First-principles data

Q: What does r²SCAN give for LiRhS2 (No. 164) (remark: without LO-TO splitting)?
A: The maximum zone-center phonon frequency (no LO-TO splitting) is 324 cm⁻¹.

Task: estimate the GGA-PBEsol result for Cu2NiSiS4 (No. 121) (remark: not the ground state; without LO-TO splitting).
Answer: maximum zone-center phonon frequency (no LO-TO splitting) 468 cm⁻¹

Task: estimate the r2SCAN+D3(BJ) result for Li2TeIBr5 (No. 8) (-1% uniaxial strain along [100]) (remark: without LO-TO splitting).
Answer: maximum zone-center phonon frequency (no LO-TO splitting) 273 cm⁻¹

Task: estimate the GGA-PBEsol result for AgBC4P2N2 (No. 35) (remark: without LO-TO splitting).
Answer: maximum zone-center phonon frequency (no LO-TO splitting) 2261 cm⁻¹

Task: estimate the SevenNet-l3i5+D3(BJ) (machine-learned potential) result for La3BiS3 (C2/m) (remark: without LO-TO splitting).
Answer: maximum zone-center phonon frequency (no LO-TO splitting) 292 cm⁻¹

Q: What does r²SCAN give for Pb2GeSi5 (P3m1) (remark: without LO-TO splitting)?
A: The maximum zone-center phonon frequency (no LO-TO splitting) is 448 cm⁻¹.

Task: estimate the AM05 result for NaLi2F3 (Immm) (remark: without LO-TO splitting).
Answer: maximum zone-center phonon frequency (no LO-TO splitting) 497 cm⁻¹

Q: What does GGA-PBEsol give for Pb3Sn2Se4Te (No. 160) (+4.5% shear strain between [0001] and [1-100]) (remark: without LO-TO splitting)?
A: The maximum zone-center phonon frequency (no LO-TO splitting) is 155 cm⁻¹.

Q: What does PET-MAD-S 1.6 (machine-learned potential) give for KLiBe2P2 (No. 164) (remark: without LO-TO splitting)?
A: The maximum zone-center phonon frequency (no LO-TO splitting) is 641 cm⁻¹.

Q: What does SOGGA give for HfFeIrIn (No. 216) (remark: without LO-TO splitting)?
A: The maximum zone-center phonon frequency (no LO-TO splitting) is 220 cm⁻¹.

Q: What does GGA-PBEsol give for hexagonal lanthanum oxide (No. 164) (-3% uniaxial strain along [11-20]) (remark: without LO-TO splitting)?
A: The maximum zone-center phonon frequency (no LO-TO splitting) is 441 cm⁻¹.
Measurements on unstrained La2O3 (P-3m1) find a highest zone-centre phonon of 408 cm⁻¹ (single crystal, Raman spectroscopy).

Task: estimate the GGA-PBEsol result for wurtz-kesterite copper zinc silicon sulfide (+2.4% biaxial strain in the (100) plane) (remark: without LO-TO splitting).
Answer: maximum zone-center phonon frequency (no LO-TO splitting) 488 cm⁻¹